Computed values

Al$_4$MgSr (P$\bar{3}$m1)
functional: DFT-HSE06
remark: doubtful
average DOS within approximately ±0.4 eV of the Fermi level: 0.426 states/eV per atom

MoTa$_2$Zr$_2$C$_5$ (Imm2), (010) slab, 6.8 Å thick
functional: DFT-r2SCAN
surface energy: 1.5 J m⁻²

AgLiCs$_2$Br$_4$ (P4mm)
functional: rVV10
directionally averaged hole effective mass (harmonic mean): 1.054 mₑ

BiLa$_3$O$_6$ (R$\bar{3}$), Lu-for-La substitution (LuLa), 1 in every 12 substituted
functional: DFT-r2SCAN
energy of substitution: 0.0 eV

TaAl (I41/amd), (101) surface, 10.7 Å film
functional: DFT-PBEsol
work function Φ: 4.4 eV

CuAg$_2$SbS$_4$ (I$\bar{4}$2m), Te-for-S substitution (TeS), 1 in every 16 substituted
functional: optB86b-vdW
remark: doubtful: it includes the strain energy of another functional's geometry
energy of substitution: 0.7 eV

Cr$_5$CuSe$_8$ (I$\bar{4}$m2)
functional: DFT-HSE06
average DOS within approximately ±0.4 eV of the Fermi level: 0.175 states/eV per atom
spin polarization P close to the Fermi level: 71.17 %
highest spin magnetic moment among all atomic sites: 3.501 μ_B

GaPd$_2$Ti$_2$Sb (I$\bar{4}$2d), (110) slab, 8.5 Å thick
functional: DFT (LDA)
calculated energy band gap: 0.0 eV

GaPt$_2$Y (P6$_3$/mmc), (10$\bar{1}$0) slab, 11.3 Å thick
functional: DFT-r2SCAN
⟨d$_{NN}$⟩: 2.642 Å
z$_{max}$ − z$_{min}$ of the slab's atomic positions: 9.720 Å
closest atom–atom distance: 2.530 Å

Ni$_2$LaMgP$_2$ (P$\bar{3}$m1), Zn-for-Mg substitution (ZnMg), 1 in every 4 substituted
functional: HISS
average DOS within approximately ±0.4 eV of the Fermi level: 0.306 states/eV per atom

Au$_2$BaGeS$_2$Se$_2$ (P2$_1$2$_1$2)
functional: DFT-r2SCAN
median optical excitation energy: 5.265 eV

AlZnMg$_3$ (C2/m)
functional: DFT (LDA)
remark: doubtful: it includes the strain energy of another functional's geometry
heat of formation: 0.0 eV per atom

Al$_2$Pd$_4$Mg$_3$ (P$\bar{3}$m1)
functional: SevenNet-0 (machine-learned potential)
remark: without LO-TO splitting
maximum zone-center phonon frequency (no LO-TO splitting): 272 cm⁻¹

Sc$_4$GeSe$_3$ (I4/mmm)
functional: DFT-HSE06
average DOS within approximately ±0.4 eV of the Fermi level: 0.332 states/eV per atom

alpha-cristobalite GeO$_2$, (100) slab, 12.5 Å thick
functional: DFT-HSE06
electron affinity χ: 4.2 eV

GeAs2 (Pbam), sheet, 2 layers
functional: r²SCAN+D3(BJ)
directionally averaged hole effective mass (harmonic mean): 0.797 mₑ

NbSc$_2$B$_6$ (P6/mmm), C-for-B substitution (CB), C doping level: 16.7%
functional: PBEsol+DMFT
largest lasting magnetic moment of any d shell in the paramagnetic regime: 0.000 μ_B
instantaneous d-shell moment (maximum over sites): 1.667 μ_B

Zn$_2$BeTe$_3$ (Imm2), (100) slab, 10.4 Å thick
functional: DFT-HSE06
calculated minimum direct band gap: 2.907 eV

Cu$_6$PtPdCd$_4$ (R$\bar{3}$m)
functional: BEEF-vdW
average DOS within approximately ±0.4 eV of the Fermi level: 0.292 states/eV per atom

Zn$_3$PdSr$_4$ (Pmm2)
functional: vdW-DF3-opt1
average DOS within approximately ±0.4 eV of the Fermi level: 0.697 states/eV per atom

VRbO$_3$ (Pbcm)
functional: PET-OMAD-S (machine-learned potential)
cell volume per atom: 17 Å³ per atom
expt.: volume 17.18 Å³/atom (diffraction)

Pd$_4$ScCa$_2$Ge$_3$ (P$\bar{4}$m2)
functional: DFT-PBEsol
bulk modulus K: 99 GPa

Cr$_3$C$_2$ (Cmcm), Cu-for-Cr substitution (CuCr) (site 1 of 2), 1 in every 18 substituted
functional: PET-OMat-S (machine-learned potential)
energy of substitution: 2.2 eV

NbInO$_4$ (P2/c)
functional: PBEsol+DMFT
largest lasting magnetic moment of any d shell in the paramagnetic regime: 0.007 μ_B
instantaneous d-shell moment (maximum over sites): 1.354 μ_B

ZrScTe (P4/nmm), (101) slab, 10.9 Å thick
functional: DFT-HSE06
average DOS within approximately ±0.2 eV of the Fermi level: 0.778 states/eV per atom

Mg2Ag2In (P4/mbm)
functional: DFT-PBEsol
remark: doubtful
average DOS within approximately ±0.2 eV of the Fermi level: 0.233 states/eV per atom

Al2Se3 (I41md)
functional: DFT-HSE06
heat of formation: -1.0 eV per atom
expt.: Al2Se3 (phase not stated): formation enthalpy -135 kcal/mol (298 K)

ZrKSe$_2$F (P2$_1$/m), (010) slab, 3.8 Å thick
functional: DFT-r2SCAN
electron affinity χ: 3.8 eV

AlB$_3$N$_2$P$_2$ (Cm)
functional: rev-vdW-DF2
median optical excitation energy: 5.609 eV

Sn$_3$Pb$_4$S$_4$Se$_3$ (Cm), neutral Sn-site vacancy (VSn) (site 3 of 3), 42-atom simulation cell
functional: DFT-HSE06
mean outward relaxation of the nearest neighbours around the defect: 0.093 Å
max. displacement of host atoms: 0.340 Å

GaPdLa$_2$ (P4/mmm), (110) slab, 10.3 Å thick
functional: DFT-r2SCAN
⟨d$_{NN}$⟩: 2.984 Å
z$_{max}$ − z$_{min}$ of the slab's atomic positions: 7.916 Å
closest atom–atom distance: 2.913 Å

Ni$_7$Fe$_3$ (C2/m), (110) slab, 13.4 Å thick
functional: DFT (LDA)
average DOS within approximately ±0.2 eV of the Fermi level: 0.982 states/eV per atom
spin polarization P close to the Fermi level: -62.96 %
highest spin magnetic moment among all atomic sites: 3.081 μ_B